Computed values

trirutile magnesium tantalate / PBE0 (remark: of the electrons alone, at long wavelengths) / refractive index 2.08 / birefringence 0.0900; vs measured: refractive index 2.18 (along c, direct focusing in a polarizing microscope)
rock-salt lithium fluoride / MS2 / elastic constant C33 134 GPa / elastic constant C44 65.9 GPa / elastic constant C66 65.9 GPa; vs measured: C44 62.8 GPa (NaCl type, single crystal)
2H-zinc sulfide / BLYP (remark: of the electrons alone, at long wavelengths) / refractive index 2.43 / birefringence 0.0216; vs measured: ZnS (phase not stated): refractive index 2.37 (bulk value); ZnS (wurtzite, P63mc): size of the birefringence 0.004 (single crystal, at 1400 nm)
t-sodium thioantimonate / revPBE+D3 / calculated band gap 1.88 eV